Computed values

stishovite (SiO2) (space group P42/mnm)
functional: B3LYP
calculated direct band gap: 7.838 eV
observed: optical gap 8.75 eV (single crystal, 290 K, optical absorption threshold)

c-BP
functional: PBEsol on HSE06 bands+SOC
directionally averaged electron mobility at 300 K: 1386 cm2/V·s
directionally averaged hole mobility at 300 K: 1017 cm2/V·s
observed: electron mobility 120 cm²/(V s) (300 K, drift mobility, purest material), hole mobility 500 cm²/(V s) (adamantine, 300 K, Hall mobility)

NbMoRuC (space group P-6m2, #187)
functional: DFT (PBEsol)
min. optical phonon freq. at Γ (imag. as negative): 58.96 cm^-1
phonon contribution to the basal-plane electrical resistivity at 300 K: 30.84 μΩ-cm
phonon resistivity ρ_ph parallel to c at T = 300 K: 53.84 μΩ-cm
electron-phonon interaction constant lambda: 0.729
average distance an electron travels between collisions at 300 K: 2.917 nm

NaTlO2 (space group R-3m, #166), at 3 GPa
functional: DFT (PBEsol)
calculated bandgap: 0.7 eV

Ag (space group Fm-3m), +1.5% biaxial strain in the (001) plane, other dimensions held
functional: DFT (r2SCAN)
ρ(300 K): 2 μΩ-cm
observed: unstrained Ag (fcc, Fm-3m): resistivity 1.6 μΩ cm (293 K)

B2 RhY
functional: PET-OMAD-S (machine-learned potential)
mean atomic volume: 19 A^3/atom
observed: volume 19.77 Å³/atom (diffraction)

ordered Zr0.75Ti0.25N (space group Cmmm, #65)
functional: DFT (PBE)
E_f: -1.7 eV/atom

KLiTe (space group P4/nmm, #129)
functional: DFT (PBEsol)
unit-cell edge length a: 4.778 Å
c-axis length: 7.653 Å
mass density: 3.301 g/cc
mean nearest-neighbor separation: 3.058 Å
observed: a = 4.839, c = 7.717 Å (diffraction)

NbMo (space group Pm-3m), 1 + 1 superlattice
functional: DFT (r2SCAN)
mean atomic volume: 17 A^3/atom

Cs2SnBr2Cl4 (space group I4/mmm, #139)
functional: DFT (r2SCAN)
mean atomic volume: 33 A^3/atom

GaBP2 (space group P3m1, #156)
functional: DFT (PBEsol)
unit-cell edge length a: 3.487 Å
c-axis length: 5.907 Å
mass density: 3.804 g/cc
mean nearest-neighbor separation: 2.074 Å
min. P–1NN distance: 1.973 Å
longest P–X distance (X = first-shell neighbor): 2.333 Å

rock-salt CaSe (space group Fm-3m), -3% biaxial strain in the (001) plane
functional: DFT (PBE)
hole effective mass m_h* harmonically averaged over directions: 0.374 m_e

CuNiAl3 (space group P3m1, #156), on the lattice of PtNiAl3
functional: DFT (PBEsol)
product of resistivity and electron mean free path along the c direction: 18.98 10⁻¹⁶ Ω m²

YGa2 (space group P6/mmm, #191), +3.6% biaxial strain in the (0001) plane
functional: DFT (r2SCAN)
basal-plane resistivity scaling figure of merit (ρ_0λ): 15.67 10⁻¹⁶ Ω m²
product of resistivity and electron mean free path along the c direction: 11.02 10⁻¹⁶ Ω m²

Ta2RhAl5 (space group P4/mmm, #123)
functional: DFT (PBEsol)
mass density: 8.037 g/cc
mean nearest-neighbor separation: 2.717 Å
unit-cell edge length a: 3.843 Å
c-axis length: 8.391 Å
average distance from the Ta site to its 12 nearest neighbors: 2.802 Å

hexagonal MoP
functional: DFT (PBEsol)
mean atomic volume: 14 A^3/atom
observed: volume 14.35 Å³/atom (diffraction)